Computed values

| Compound | Symmetry | Case | Method | Result | experimental value |
|---|---|---|---|---|---|
| TlAg3S2 | P-3m1 | - | r2SCAN | atomic volume 25.7 Å³/atom | TlAg3S2 (Pbcn): volume 21.01 Å³/atom (diffraction) |
| palladium dioxide (PdO2) | P-3m1 | - | r2SCAN | density 6.49 g/cc; energy above the convex hull of competing phases 17 meV per atom; atomization energy per atom 3.69 eV per atom | PdO2 (rutile, P42/mnm): density 7.44 g/cm³ (powder, pycnometric) |
| MgZrN2 | R-3m | carriers: holes, per-atom: 0.1 | r2SCAN | superconducting critical temperature T_c at a hole concentration of 0.1 per atom in r2SCAN 0.0 K; superconducting T_c from an anisotropic r2SCAN calculation at a hole concentration of 0.1 per atom 0.1 K; electron-phonon coupling strength calculated with r2SCAN at a hole concentration of 0.1 per atom 0.27; logarithmic average phonon frequency ω_log at 0.1 holes per atom in r2SCAN 37.4 meV | - |
| indium oxide (In3O4) | Fd-3m | (310) surface | r2SCAN+rVV10 | surface formation energy 0.74 J/m² | - |
| zirconium tantalum oxide (Zr2Ta2O9) | Amm2 | temperature: 300 | HSE06 | κ_L along the highest-κ_L direction (BTE, HSE06, 300 K) 13.10 W/m·K; Tr(κ_L)/3 of the isotope-pure crystal at room temperature from the phonon Boltzmann equation with HSE06 9.05 W/m·K; four-phonon scattering rate normalized to the total rate for heat-carrying phonons at room temperature (BTE at the HSE06 level) 8.5 %; Λ at κ_cum/κ_L = 0.5 (HSE06 phonon BTE, 300 K) 19.9 nm; phonon thermal conductivity along a at room temperature from the BTE with HSE06 force constants 3.76 W/m·K; b-axis lattice thermal conductivity at room temperature (HSE06, phonon BTE) 13.10 W/m·K | - |
| ScAgTeSe | P3m1 | - | r2SCAN+rVV10 | net magnetic moment μ 0.00 μB per atom | - |
| cesium copper oxide (CsCuO) | Pnma | - | r2SCAN+U | E_form -1.14 eV per atom | - |
| In3Al2BiSb4 | R3m | - | a fit to the RPA's screening (on r2SCAN's bands) | screening parameter μ 1.12 Å⁻¹ | - |
| graftonite Fe3(PO4)2 | P21/c | - | r2SCAN+U | theoretical bandgap 3.08 eV | - |
| TaHfCAs | P63mc | - | r2SCAN | density 12.46 g/cc; energy above the convex hull of competing phases -2 meV per atom; atomization energy per atom 7.13 eV per atom; DOS at E_F 0.155 per eV per atom | - |
| scandium titanium boride (Sc3TiB8) | Fmmm | - | r2SCAN | atomic volume 9.6 Å³/atom | - |
| LaHTe | P-6m2 | - | HSE06 | theoretical bandgap 2.46 eV | - |